DFT-PBEsol predicts that the (001) face of rock salt HfN (film 9.0 angstroms in thickness) (remark: doubtful) has a work function Φ of 2.34 eV. Measurements on HfN (Fm-3m) find a work function of 3.7 eV.
DFT (r2SCAN) predicts that Ni₂PtIrCo₄Si₈ (space group Cm, #8) has a theoretical band gap of 0.00 eV.
RPBE gives the (112̄0) face of GaBP₂ (space group P3m1, #156) (film 7.0 angstroms in thickness) a theoretical lowest direct bandgap of 1.215 eV.
hybrid DFT (HSE06) predicts that AlScYN₃ (space group P3m1, #156) has a theoretical band gap of 1.32 eV.
DFT-PBEsol predicts that the (101̄0) face of MoWSi₂ (space group P3̄m1, #164) (film 5.4 angstroms in thickness) has a density of states within about 0.2 eV of the Fermi energy of 0.849 states/eV per atom.
DFT-PBEsol gives a neutral N interstitial (Nᵢ) in BC₂N (space group P222₁, #17) (biaxially strained by -0.8% in the (010) plane, cell of 64 atoms) a total spin magnetic moment of the cell of 1 Bohr magnetons and a largest single-site spin moment (m_max) of 0.238 Bohr magnetons.
DFT (r2SCAN) gives the (010) face of Sn₂Nb (space group Fddd, #70) (film 4.9 angstroms in thickness) a work function Φ of 3.99 eV.
r2SCAN+rVV10 gives a sheet of Tl2O (space group R-3m) (4 layers) a theoretical lowest direct bandgap of 1.002 eV.
r2SCAN+rVV10 gives S-site F (F_S) (next to 3 Hf) in SnHfS₂Se₂ (space group P3m1, #156) (1 out of 8) a theoretical largest spacing between adjacent energy levels near the Fermi level of 0.996 eV and a theoretical HOMO-LUMO gap of 0.000 eV.
DFT (r2SCAN) predicts that a neutral S-on-Se antisite defect (S_Se) in a sheet of Ga₂SeS (supercell size: 36 atoms) has a separation of the outermost nuclei along the surface normal of 4.701 Å, a mean outward NN displacement Δr around the defect of -0.028 Å and a maximum host-atom displacement of 0.040 Å.
PET-MAD-S 1.6 (machine-learned potential) gives a neutral N vacancy (V_N) (next to 5 Hf and 1 Ti) in TiHf₂N₃ (space group I4/mmm, #139) (30-atom host supercell, chemical potentials taken from the elemental phases) a formation energy E_f of 3.45 eV.
DFT-PBE gives tetragonal CsO2 (space group I4/mmm) an a of 4.464 Å and a c of 7.350 Å. When it is measured, a = 4.477, c = 7.35 Å (diffraction).
DFT-PBE predicts that the (112̄0) face of AlSrGe (space group P6̄m2, #187) (film 8.7 angstroms in thickness) has a density of states within about 0.2 eV of the Fermi energy of 0.517 states/eV per atom.
MACE-MPA-0 (machine-learned potential) gives β-MgPd3 (space group Pm-3m) an atomic volume of 15.9 A^3/atom.
revTPSS predicts that an ultrathin sheet of ZrHfS₄ (space group C2/m, #12) (1-layer-thick film) has a theoretical band gap of 1.15 eV.
hybrid DFT (HSE06) gives the (001) face of NaCl-type CsI (film 15.3 angstroms in thickness) an ionization energy of 6.16 eV. Experimentally, CsI (Pm-3m) has an ionisation energy of 6.4 eV (photoemission threshold).
DFT (LDA) predicts that L11 CuNi has a mean magnitude of the group velocity on the Fermi surface of 3.660 10⁵ m/s.
PET-OMat-S (machine-learned potential) gives the (100) face of NiCoHfSi₂ (space group I4̄m2, #119) (film 5.5 angstroms in thickness) a γ_surf of 2.23 J m⁻².
DFT-PBEsol predicts that the (100) face of BiCuOTe (space group P4/nmm, #129) (film 4.0 angstroms in thickness) has a work function Φ of 3.78 eV.
DFT-PBEsol gives the (010) face of M'-TaYO₄ (space group P2/c, #13) (film 5.4 angstroms in thickness) an electron affinity χ of 3.05 eV.
DFT-PBEsol gives B₂NAs (space group C2/m, #12) a density of states within about 0.2 eV of the Fermi energy of 0.127 states/eV per atom.
vdW-DF2 predicts that a neutral S-on-Se antisite (next to 2 Sn and 1 Ta) in TaSnS2Se2 (space group Pm) (24-atom cell, from the pure elements) (remark: doubtful: it includes the strain energy of another functional's geometry) has a formation energy E_f of -0.73 eV.
r2SCAN+rVV10 predicts that In4AsN3 (space group P-43m) has a theoretical band gap of 0.00 eV.
hybrid DFT (HSE06) predicts that the (100) face of GaKF₄ (space group I4̄m2, #119) (film 7.4 angstroms in thickness) (remark: doubtful: the result may owe much to the strain of another method's geometry) has a theoretical lowest direct bandgap of 7.355 eV.
SevenNet-l3i5 (machine-learned potential) predicts that the (100) face of In₃P₂As (space group I4̄m2, #119) (film 8.5 angstroms in thickness) has a γ_surf of 0.52 J m⁻².
PBE+D3(BJ) gives the (112̄0) face of Ba₂HF₃ (space group R3m, #160) (film 8.7 angstroms in thickness) (remark: doubtful: it includes the strain energy of another functional's geometry) a γ_surf of 0.60 J m⁻².
DFT-PBEsol gives an ultrathin sheet of Ga₂TeS (remark: doubtful) an ionization energy of 5.46 eV.
DFT-PBE predicts that the (11-20) surface of MgZn3S3Se (space group R3m) (7.9 Å film) has a nearest-neighbor distance averaged over all atoms of 2.332 Å, a height difference between the highest and lowest nuclei in the film of 6.442 Å and a shortest interatomic distance of 2.263 Å.
r2SCAN+SOC predicts that a neutral Nb-on-Hf antisite in HfNbN2 (space group Pmma) (32-atom cell, from the pure elements) (remark: doubtful: it includes the strain energy of another functional's geometry) has a formation energy E_f of 0.98 eV.
DFT-PBEsol gives ZrHf₂C₂N (space group P3m1, #156) ((0001) biaxial strain, ε_∥ = +2.4%) a density of states within about 0.4 eV of the Fermi energy of 0.181 states/eV per atom.
DFT-PBEsol gives a neutral N vacancy (V_N) in ZnCdC₄N₄S₄ (space group I4̄, #82) (supercell size: 28 atoms) a mean outward NN displacement Δr around the defect of -0.790 Å and a maximum host-atom displacement of 0.871 Å.
DFT-PBE gives a neutral Al vacancy (V_Al) in AlCuPt₂ (space group Pmmm, #47) (biaxially strained by +1% in the (100) plane (tetragonal {110}), cell of 32 atoms) a density of states within about 0.4 eV of the Fermi energy of 0.327 states/eV per atom.